Benchmark for Ho (P63/mmc)

### Lattice constant a
| source | value | notes |
|---|---|---|
| DFT (PBE) | 3.668 Å | calculated |
| expt. | 3.578 Å | hcp, 297 K |
| expt. | 3.58 Å | 293 K |
| expt. | 3.564 Å | hcp, 293 K |

### Volume
| source | value | notes |
|---|---|---|
| CHGNet 0.3.0 (machine-learned potential) | 30.99 Å³/atom | calculated |
| DFT (PBE) | 34.42 Å³/atom | calculated |
| MS2 | 32.31 Å³/atom | calculated |
| expt. | 31.12 Å³/atom | diffraction |

### Band gap
| source | value | notes |
|---|---|---|
| MS2 | 0.00 eV | calculated |
| DFT (PBEsol) | 0.00 eV | calculated |
| DFT (PBE) | 0.00 eV | calculated |
| expt. | 0 eV | a metal, no gap |

### Net moment
| source | value | notes |
|---|---|---|
| MS2 | 3.814 μB/atom | calculated |
| DFT (PBE) | 3.665 μB/atom | calculated |
| DFT (PBEsol) | 3.357 μB/atom | calculated |
| expt. | 10.34 μB | saturation moment per atom, low-temperature saturation magnetization |
| expt. | 10.3 μB | saturation moment per atom, observed saturation moment |

### Density
| source | value | notes |
|---|---|---|
| DFT (PBE) | 7.957 g/cm³ | calculated |
| expt. | 8.8 g/cm³ | hexagonal, 293 K |
| expt. | 8.7947 g/cm³ | hexagonal |
| expt. | 8.795 g/cm³ | hcp, 297 K |

### Lattice constant c
| source | value | notes |
|---|---|---|
| DFT (PBE) | 5.908 Å | calculated |
| expt. | 5.627 Å | hcp, 298 K |
| expt. | 5.617 Å | hcp, 293 K |